{"compound": "tetragonal GaNbO4", "space_group": "#82", "expt.": "GaNbO4 (C2): volume 12.59 Å³/atom (diffraction)", "method": "PBEsol", "volume [Å³/atom]": 25}
{"compound": "trigonal Ru3IrNi2", "space_group": "#156", "method": "vdW-DF", "volume [Å³/atom]": 14}
{"compound": "trigonal InAlN2", "space_group": "#156", "system": "at 6 gigapascals", "method": "r²SCAN", "remark": "doubtful: two programs disagree under PBEsol", "lattice thermal conductivity along the c axis at 300 K [W/(m K)]": 84.37}
{"compound": "tetragonal NOClF4", "space_group": "#108", "system": "at 3 gigapascals", "method": "rVV10", "volume [Å³/atom]": 13}
{"compound": "cubic AlPd3", "space_group": "#221", "method": "rMS-RPBEl", "density of states within about 0.2 eV of the Fermi level [states/eV per atom]": 0.792, "mean Fermi velocity [10⁵ m/s]": 3.609}
{"compound": "triclinic ZnCdSi2P3As", "space_group": "#1", "method": "r²SCAN", "volume [Å³/atom]": 21}
{"compound": "tetragonal FePt2Hg", "space_group": "#123", "system": "cell parameters taken from FePt2Zn", "method": "PBEsol", "net magnetic moment [μB/atom]": 0.8}
{"compound": "orthorhombic CsAg2F3", "space_group": "#71", "method": "SevenNet-0+D3(BJ) (machine-learned potential)", "formation energy [eV/atom]": -1.5}
{"compound": "monoclinic BaSrBi2S5", "space_group": "#8", "system": "sheared by +3.6% between the [100] and [010] axes", "method": "PBEsol", "calculated smallest direct gap [eV]": 1.365}
{"compound": "monoclinic CdPb3Se2STe", "space_group": "#8", "method": "rev-vdW-DF2", "remark": "doubtful", "hole mass (harmonic mean over directions) [m_e]": 0.517}
{"compound": "cubic MnCo2In", "space_group": "#225", "method": "revTPSS", "density of states within about 0.2 eV of the Fermi level [states/eV per atom]": 1.046, "mean Fermi velocity [10⁵ m/s]": 2.077, "spin polarisation near the Fermi level [%]": -11.25, "largest spin moment on one atom [μB]": 3.079}
{"compound": "rhombohedral Zr2CO", "space_group": "#166", "method": "PBEsol", "phonon-limited resistivity at 300 K [μΩ cm]": 15}
{"compound": "rhombohedral CsErTe2", "space_group": "#166", "method": "HSE06", "remark": "not the ground state", "net magnetic moment [μB/atom]": 0.8}
{"compound": "MgZnAl", "space_group": "F-43m", "method": "r²SCAN", "remark": "without LO-TO splitting", "highest zone-center phonon frequency [cm-1]": 249}
{"compound": "orthorhombic TlAlNP", "space_group": "#26", "method": "LDA", "remark": "doubtful: it includes the strain energy of another functional's geometry", "formation energy [eV/atom]": -0.3}
{"compound": "CaC2-type BaO2", "system": "+1.5% uniaxial deformation along [110], cell otherwise fixed", "method": "TASK", "calculated band gap [eV]": 3.7}